Computed values

[DFT-r2SCAN] InAuMn (space group #216) (remark: the magnetic order is undecided): net magnetic moment μ = 1.40 μB per atom
[r2SCAN, from the Fermi surface] PdLi2H2 (space group #139): mean plasma energy ħω_p = 3.27 eV
[DFT-r2SCAN] A-type lanthana: density ρ = 6.58 g/cm3, decomposition energy (negative if stable) = -448 meV/atom, cohesive energy (E_coh) = 6.96 eV/atom; vs observed: density = 6500 kg/m³, cohesive energy = 7.0141 eV per atom (0 K)
[DFT-r2SCAN] ZnRhCoFe (space group #216): modulus of rigidity (G) = 85 GPa, elastic modulus = 223 GPa
[r2SCAN+D4] CH3Br (space group #36): density ρ = 2.39 g/cm3, decomposition energy (negative if stable) = 47 meV/atom
[DFT-HSE06] Ra2AcSbO6 (space group R-3): computed bandgap = 5.02 eV
[DFT-r2SCAN] GaV3N (space group #63): volume = 11.8 Å^3/atom
[r2SCAN+U] Co4La2Ba2O11 (space group #65): highest magnetic moment on any atom = 2.60 μB, magnetisation μ0M = 0.00 T, abs(P(EF)) = 0.0 %, energy by which FM order is favored over the best competing order = -59 meV per magnetic atom
[DFT-PBE] layered MnLi2O3 (space group #12): density ρ = 3.83 g/cm3, decomposition energy (negative if stable) = -58 meV/atom, cohesive energy (E_coh) = 4.75 eV/atom; vs observed: density = 3.9 g/cm³ (monoclinic)
[r2SCAN+rVV10] LuAsO3 (space group R3m): volume = 16.2 Å^3/atom
[a learned potential, which relaxed it where DFT didn't] Li3TaS4 (space group Fdd2): equilibrium volume predicted by a machine-learned interatomic potential = 20.90 Å^3/atom, ML-potential formation energy at its own relaxed geometry = -1.287 eV/atom, energy above the hull after geometry optimization with a machine-learning force field alone = 102 meV/atom
[DFT-r2SCAN] CaSnGeO5 (space group C2/c): volume = 12.9 Å^3/atom
[DFT-PBE] MnAgF4 (space group #2): net magnetic moment μ = 0.67 μB per atom
[DFT-HSE06] KAg3CdC6N6 (space group #149): computed bandgap = 3.56 eV
[DFT-r2SCAN] BaPd5Pb3 (space group Cmcm): density ρ = 10.37 g/cm3, decomposition energy (negative if stable) = 48 meV/atom, cohesive energy (E_coh) = 3.87 eV/atom, total DOS at the Fermi energy = 0.42 per eV per atom
[r2SCAN+rVV10] vacancy-ordered double perovskite potassium hexaiodoplatinate(IV) (space group #225): volume = 38.0 Å^3/atom; vs observed: K2PtI6 (P4/mnc): volume = 37.90 Å³/atom (diffraction)
[DFT-r2SCAN] IrOs2Hf3 (space group #164): density ρ = 17.86 g/cm3, decomposition energy (negative if stable) = 71 meV/atom, cohesive energy (E_coh) = 7.87 eV/atom, total DOS at the Fermi energy = 0.48 per eV per atom
[DFT-PBE] Ta2Os5SiB (space group Pmc21): density ρ = 17.83 g/cm3, decomposition energy (negative if stable) = 75 meV/atom, cohesive energy (E_coh) = 7.99 eV/atom, total DOS at the Fermi energy = 0.66 per eV per atom
[DFT-HSE06] BaMgBO3F (space group #188): volume = 13.5 Å^3/atom
[r2SCAN+U] TlNbF6 (space group Fm-3m): heat of formation = -3.08 eV/atom
[DFT (LDA)] Li2GeO3 (space group Cmc21): net magnetic moment μ = 0.00 μB per atom
[DFT-PBE] Rb2NiO2 (space group I4/mmm): net magnetic moment μ = 0.00 μB per atom
[DFT-r2SCAN] CuAgLu2Se4 (space group #10): heat of formation = -1.34 eV/atom
[r2SCAN+U+rVV10 fit to orders] manganese chloride (space group #122): magnon band width W_mag (fit to spin configurations) = 20 meV, θCW (fit to energies of magnetic configurations) = -199 K, magnon velocity from energy mapping = 8.6 km s⁻¹; vs observed: MnCl2 (phase not stated): Curie-Weiss temperature = -3.3 K (perpendicular component)